DFT results

HSE06 run on TiNi2Al (P4/mmm) (remark: without LO-TO splitting) finished: highest zone-center phonon = 343 cm⁻¹
HSE06 run on Sc2Ir3Sn2 (R3m) finished: calculated band gap = 0.00 eV
LDA (VWN) run on niobium(II) sulfide (NbS) (P63/mmc), started as wurtzite (remark: doubtful: it includes the strain energy of another functional's geometry) finished: energy relative to the NiAs type structure = 539.4 meV/atom
r2SCAN+D3(BJ) run on Sr4PdCuZn2 (P-6m2), on the lattice of Ba4PdCuZn2 finished: density of states within about 0.2 eV of the Fermi level = 0.703 states/eV per atom, shear modulus (Hill average) = 5.48 GPa, Young's modulus (Hill average) = 13.88 GPa, elastic constant C11 = 34.86 GPa, elastic constant C12 = 17.28 GPa, elastic constant C13 = -0.55 GPa
SevenNet-l3i5+D3(BJ) (machine-learned potential) run on BaLi2GeSSe3 (P1) finished: shear modulus (Hill average) = 16.53 GPa, Young's modulus (Hill average) = 43.26 GPa, Poisson's ratio (Hill average) = 0.309, longitudinal speed of sound in a polycrystal = 3.768 km/s, transverse speed of sound in a polycrystal = 1.982 km/s, elastic Debye temperature = 227.8 K
rVV10 run on CHN5O3 (Cc), -0.8% uniaxial strain along [001] finished: volume = 10.9 Å³ per atom; vs experiment: unstrained CHN5O3 (Cc): volume = 11.22 Å³/atom (173 K, diffraction)
HSE12s run on RbHgTlCl6 (P312) finished: electron effective mass = 0.79 electron masses
MACE-MPA-0 (machine-learned potential) run on ScInSeTe2 (R-3m), R-3m order with 0% unlike pairs (remark: doubtful: it includes the strain energy of another functional's geometry) finished: formation energy = -0.83 eV per atom
GGA-PBEsol run on Ti2FeIr2CoAl2 (P-4m2) finished: calculated band gap = 0.00 eV
GGA-PBEsol run on Al2GeTe (I-42d), at 4 GPa finished: elastic constant C33 = 99.15 GPa, elastic constant C44 = 37.47 GPa, Poisson's ratio (Hill average) = 0.322, longitudinal speed of sound in a polycrystal = 5.091 km/s, transverse speed of sound in a polycrystal = 2.609 km/s, elastic Debye temperature = 297.4 K
HSE06 run on CdSc2Zr (P4/mmm) finished: density of states within about 0.2 eV of the Fermi level = 0.533 states/eV per atom
r²SCAN run on InTlF6 (P-3) (remark: doubtful: it relaxed to a cell whose proportions differ from the given one's by over 8%) finished: formation energy = -2.39 eV per atom
HSE06 run on Sr2Ca2Sb2S (I4/mmm) finished: calculated smallest direct gap = 1.706 eV, hole mass (harmonic mean over directions) = 0.360 m_e
MACE-MPA-0 (machine-learned potential) run on V6PtAl (Pm-3) finished: volume = 13.9 Å³ per atom
WC run on B5PAs2Sb2 (I-4m2) finished: calculated smallest direct gap = 0.554 eV
LDA run on ZrGaAl2 (P4/mmm) (remark: without LO-TO splitting) finished: highest zone-center phonon = 324 cm⁻¹
PET-OMAD-S (machine-learned potential) run on scandium digermanide (ScGe2) (Cmcm), -2.4% biaxial strain in the (001) plane finished: volume = 17.2 Å³ per atom
LDA run on Na2PdSe2 (Cmc21) (remark: doubtful: it includes the strain energy of another functional's geometry) finished: formation energy = -0.82 eV per atom
HSE06 run on silicon ditelluride (SiTe2) (Pa-3), +0.8% uniaxial strain along [111] finished: calculated band gap = 0.00 eV
GGA-PBEsol run on rhenium(VI) oxide (ReO3) (P6/mmm) finished: density of states within about 0.2 eV of the Fermi level = 0.195 states/eV per atom, mean Fermi velocity = 7.513 10⁵ m/s
HSE06+D3 run on SrPtCl6 (R-3m) (remark: doubtful: it relaxed to a cell whose proportions differ from the given one's by over 8%) finished: electron effective mass = 0.43 electron masses
GGA-PBEsol run on Ir8Li3ZnGe4 (I4/mmm) finished: lowest optical phonon at the zone centre (negative if imaginary) = 76.81 cm⁻¹
HSE06 run on Al5P2AsSb2 (Imm2) finished: volume = 24.2 Å³ per atom
HSE06 run on sodium tetrathiotantalate (Na3TaS4) (I-42m) finished: calculated band gap = 3.78 eV